Simulation summary

| Crystal | Space group | Case | Functional | Remark | Result | expt. |
|---|---|---|---|---|---|---|
| MnTe | P63/mmc | +2.25% shear strain between [11-20] and [0001] | PBEsol | - | net magnetization 0.00 μB/atom | - |
| monoclinic calcium yttrium indium telluride (Ca2YInTe5) | P21 | - | PET-OMAD-S (machine-learned potential) | - | Hill-averaged shear modulus G_H 15.66 GPa; Hill Young's modulus E_H 40.90 GPa; ν_VRH 0.306; speed of sound (longitudinal, polycrystalline) 3.196 km/s; speed of sound (shear waves, polycrystal) 1.690 km/s; Debye temperature (elastic) 179.0 K | - |
| tetragonal yttrium gallium phosphide (YGaP2) | P-4m2 | - | PET-OMAD-S+D3(BJ) (machine-learned potential) | - | V/N 24.3 A^3/atom | - |
| cubic perovskite SrCoO3 | Pm-3m | -1% biaxial strain in the (001) plane | rSCAN | - | DOS near E_F (about ±0.2 eV) 0.600 states/eV per atom; spin polarization near the Fermi level -70.27 %; largest local magnetic moment (spin contribution) 2.121 μ_B; ΔE vs. the undeformed cell 0.317 meV per atom; direction-averaged in-plane stress σ_ip (positive for tension) -1.465 GPa | SrCoO3 (cubic perovskite, Pm-3m): ordered moment 2.5 μB (single crystal, for Co, high-pressure synthesis) |
| GeSi6C7 | R3m | - | revPBE | doubtful: it includes the strain energy of another functional's geometry | formation energy per atom -0.12 eV atom⁻¹ | - |
| orthorhombic intermetallic FeCoNi | Imm2 | uniaxial strain ε = +3% along [010] | LDA | doubtful | net magnetization 1.37 μB/atom | unstrained Fe0.333Co0.333Ni0.333 (alloy, Fm-3m): saturation moment per atom 1.702 μB (5 K, SQUID magnetometry) |
| TaGe2 | P6222 | - | LDA | doubtful: it includes the strain energy of another functional's geometry | E − E(MoSi2-type) -50.87 meV per atom | - |
| cubic sodium lanthanum cobalt oxide (NaLaCo6O8) | Pm-3 | - | PBE+U | - | largest local magnetic moment (spin contribution) 2.620 μ_B | - |
| tetragonal Ge2Si | I-4m2 | +2% biaxial strain parallel to (110), zero out-of-plane strain | PET-MAD-S 1.6 (machine-learned potential) | - | ΔE vs. the undeformed cell 8.703 meV per atom; direction-averaged in-plane stress σ_ip (positive for tension) 3.050 GPa | - |
| 1T-SnSe2 | P-3m1 | +1% biaxial strain in the (0001) plane | vdW-DF | - | V/N 30.7 A^3/atom | unstrained SnSe2 (P-3m1): volume 25.64 Å³/atom (diffraction) |
| Tl3GeF7 | P4/mbm | - | r²SCAN | - | average electron effective mass 0.51 mₑ | - |
| cubic SrTiO3 | - | uniaxial strain ε = +1.6% along [111] | PBE | - | computed direct band gap 2.161 eV | unstrained SrTiO3 (Pm-3m): smallest direct gap 3.74 eV (photoelectrolysis quantum efficiency) |